First-principles data

Calculations on K2NiF4-type Sr2CrO4 (under 6 GPa) with PBEsol yield a mean atomic volume of 12 Å³/atom. Experimentally, Sr2CrO4 (Pna21) at ambient pressure has a volume of 14.80 Å³/atom (diffraction).

Calculations on Te6O11Br2 (Cmcm) with PBE yield a mean atomic volume of 18 Å³/atom. As measured, it has a volume of 16.93 Å³/atom (diffraction).